When AuEuAs (space group P6_3/mmc) is calculated with HSE06 hybrid DFT, the magnetization M is 2.3 μ_B/atom. Measurements on it find a saturation moment per atom of 2.167 μB (in a saturating field, in the basal plane, 2 K, magnetisation isotherm).